DFT results

formula	symmetry	case	functional	remark	average volume per atom [Å^3/atom]	experiment
Pt2S5TaTe	Cm, #8	-	HSE06+D3(BJ)	-	18.9	-
BiMgNaO4	I-4, #82	at a pressure of 20 GPa	HSE06	-	11.4	-
Pb2SSe2Sn	P-3m1, #164	-	r2SCAN	-	27.8	-
Ga2NiV	P4/mmm, #123	-	HSE06	-	12.8	-
ordered Mg0.5Cd0.5Te	R3m, #160	-2% strain applied along the [0001] axis	r2SCAN	-	34.2	-
Ba2CuIr	R3m, #160	-	LDA	-	32.0	-
Bi2CuO6Ru	R3, #146	-	AM05	not the ground state; doubtful: this method may have relaxed the cell to another structure than the given one	12.5	-
CdZn2S3	I-4m2	-1.5% biaxial strain in the (001) plane	PBEsol	-	20.7	-
O4Ra3Sr	Cmmm, #65	-	optB86b-vdW	-	21.7	-
AgGaSe2	P-4m2, #115	+1.6% strain applied along the [110] axis	PET-OMat-S (machine-learned potential)	-	25.9	unstrained AgGaSe2 (I-42d): volume 24.42 Å³/atom (diffraction)
Ba2PbSrO4	P4/mmm	-	TM	-	19.3	-
In4NSb3	R3m, #160	-	PET-OMAD-S (machine-learned potential)	-	29.3	-
CGeSc2	P63/mmc, #194	-	LDA	-	15.8	-
CaMg2S3	Immm, #71	-	PBEsol	-	19.1	-
S2SeSn3Te3	R3, #146	-	rVV10	-	28.8	-
N2Zr3	R-3m, #166	at a pressure of 1.5 GPa	PET-OMat-S (machine-learned potential)	-	14.5	-
AsCaCdH	P63mc, #186	+1.5% strain applied along the [11-20] axis	PBEsol	-	19.7	-
AlScSe3TeZn	P1, #1	-	LDA	-	25.6	-
D019 AlTi3	-	-	PET-OMAD-S (machine-learned potential)	-	16.1	volume 16.72 Å³/atom (300 K, diffraction)
AlAsB3P3	Pm, #6	-	PET-OMAD-S (machine-learned potential)	-	14.1	-
Ir5Ni	P4/mmm	+1% biaxial strain in the (110) plane	HSE06	-	13.6	-
CuGaHg2SSeTe2	P1, #1	-	HISS+SOC	-	26.8	-
ClO2Rb	Cmcm, #63	-	LDA	-	17.9	-
Hg3SSe2	P3m1, #156	-	LDA	-	27.0	-
ordered Ge0.5Si0.5O2	P2221, #17	-	PBEsol	-	15.4	-
MgHg2ZnTe4	P3m1	-	r²SCAN+SOC	-	33.2	-
HgSe2TeZn2	Cm, #8	-	PET-MAD-S 1.6 (machine-learned potential)	-	26.7	-
NbTa2W5	Pmm2, #25	-	HSE06	-	16.8	-
ordered K0.4Li0.6I	C2/m, #12	-	r2SCAN	-	34.9	-
C2H3CuClN	P21/m, #11	-	r²SCAN+D3(BJ)	-	12.3	-
AgAl2RuTi2	P-6m2, #187	-	PBEsol	-	15.2	-
S5Se3Sn3Ti	R3m, #160	-	MACE-MPA-0 (machine-learned potential)	-	24.2	-